First-principles data

Compound & Space group & System & measured & Theory & Remark & Result \\
\hline
BiMgK & P4/nmm, tetragonal & - & band gap 0.02 eV (single crystal, 5.2 K, scanning tunnelling spectroscopy) & DD-r2SCANH with spin-orbit coupling & - & computed electronic band gap 0.82 eV \\
epsilon-ditungsten carbide & - & dilute limit of Ti doping & - & r2SCAN & - & solution energy of Ti -2.00 eV; solution energy of Ti referenced to its chemical potential at saturation -0.27 eV; V(cell with one Ti solute) − V(pristine cell) -0.3 Å3 \\
In3Pd4 & R-3, rhombohedral & - & - & r2SCAN & - & ρ 10.66 g/cm³; formation energy ΔEcp relative to the most competing phases 21 meV atom⁻¹; energy of cohesion 3.94 eV per atom; N(EF) 0.37 per eV per atom \\
SnSe2 (tin diselenide) & I-42d, tetragonal & (101) surface plane & SnSe2 (P-3m1): electron affinity 5.18 eV (n-type) & r2SCAN+rVV10 & about 0.6 eV more on a face of like energy & electron affinity (semilocal DFT) 4.11 eV; VBM depth below vacuum (semi-local functional) 5.61 eV \\
Zr6InN4 & Cmcm, orthorhombic & - & - & r2SCAN & - & net magnetic moment μ 0.00 μB per atom \\
GaTa & Pnma, orthorhombic & - & - & r2SCAN & - & ρ 12.82 g/cm³; energy of cohesion 5.65 eV per atom; N(EF) 0.169 per eV per atom \\
Sc5SbSe4(105) slab & Immm, orthorhombic & - & - & r2SCAN+rVV10 & - & vacuum work function 3.37 eV \\
chalcopyrite SnBeAs2 & - & - & - & r2SCAN+rVV10 & - & formation energy from the elements -0.26 eV per atom \\
TiTe3 (titanium tritelluride) & P21/m, monoclinic & (100) surface plane & - & optB86b-vdW & - & vacuum work function 4.84 eV \\
ZnGd2 & I4/mmm, tetragonal & - & - & r2SCAN & - & shear modulus 30 GPa; Young's modulus 75 GPa \\
AsS2 & C2/m & - & - & r2SCAN+rVV10 & no self-trapped carrier was found & EST(h⁺) 0.00 eV \\
Ni3Li2Si3O10 & C2/c, monoclinic & - & - & r2SCAN+U & - & shear modulus 63 GPa; Young's modulus 159 GPa \\
Ir2CaBa3O9 & P-3m1, trigonal & neutral O-site vacancy (VO), O-rich & - & r2SCAN & - & E_f 2.87 eV \\
LaCoO3 (lanthanum cobaltite) & C2/c, monoclinic & - & LaCoO3 (perovskite, R-3c): density 7.3 g/cm³ (from unit-cell volume); LaCoO3 (rhombohedral distorted perovskite, R-3c): band gap 0.6 eV & HSE06 & - & computed Eg^dir 2.61 eV; ρ 7.21 g/cm³; formation energy ΔEcp relative to the most competing phases 2 meV atom⁻¹ \\
NbMn2S6 & C2/m, monoclinic & - & - & r2SCAN+rVV10 & - & energy barrier for interlayer sliding 2.38 meV Å⁻² \\
Cu5Au7 & C2/m & (001) surface & - & r2SCAN & - & specific surface energy 0.97 J m⁻² \\
LiGe3P3 & Pmc21, orthorhombic & - & - & the study of doping limits (r2SCAN, against HSE06's band edges) & - & upper limit of the Fermi level under n-type doping, measured down from the CBM 0.27 eV; p-type doping limit above the VBM 0.54 eV \\
η-Zn3Zr3O & - & - & - & PBEsol & - & net magnetic moment μ 0.00 μB per atom \\
In7Ag16YB8S32 & I-4, tetragonal & - & - & HSE06 & - & computed E_gap with SO coupling 2.19 eV; ρ 4.73 g/cm³; formation energy ΔEcp relative to the most competing phases 46 meV atom⁻¹ \\
BiSbTe3 & R3m & - & - & HSE06+D3 & - & computed electronic band gap 0.42 eV \\
Ta12Bi3AgO36 & P1, triclinic & - & - & r2SCAN & - & K0 90 GPa \\
Cu3Ni3Ti2 & R32, rhombohedral & - & - & r2SCAN & - & ρ 7.88 g/cm³; formation energy ΔEcp relative to the most competing phases 34 meV atom⁻¹; energy of cohesion 4.63 eV per atom; N(EF) 0.47 per eV per atom \\
BiGeTe3 & R-3 & - & - & HSE06 & - & computed electronic band gap 0.60 eV \\
Ni31Si12 & P321 & interstitial Be & - & r2SCAN & - & M_tot(host cell + one Be atom) − M_tot(host cell) 0.00 μ_B \\